Computed values

Q: What does SevenNet-l3i5 (machine-learned potential) give for IrCu (space group R3̄m)?
A: The Debye characteristic temperature from elastic data is 307.4 K.

Task: estimate the GGA-PBE result for ZnGeN2 (space group R3m) (on the lattice of ZnSiN2) (remark: without LO-TO splitting).
Answer: top zone-centre optical mode 830 cm^-1
When unstrained ZnGeN2 (Pna21) is measured, the highest zone-centre phonon is 785.9 cm⁻¹ (single crystal, polarized micro-Raman).

Q: What does LAK give for W (tungsten)?
A: The average DOS within approximately ±0.2 eV of the Fermi level is 0.328 states/eV per atom, the Fermi velocity averaged over the Fermi surface is 8.419 10⁵ m/s, the arithmetic mean of the Voigt and Reuss shear moduli is 156.0 GPa, the Hill-averaged Young's modulus is 399.5 GPa, the elastic constant C11 is 526.3 GPa and the elastic constant C12 is 192.2 GPa.
In experiments on W (Im-3m), the shear modulus is 161 GPa (bcc), the Young's modulus is 411 GPa (fiber), the C11 is 522.39 GPa (cubic, single crystal, 297 K) and the C12 is 204 GPa (single crystal, 300 K).

Task: estimate the PET-OMAD-S (machine-learned potential) result for Ta2WMo2C5 (space group P3m1).
Answer: heat of formation -0.26 eV/atom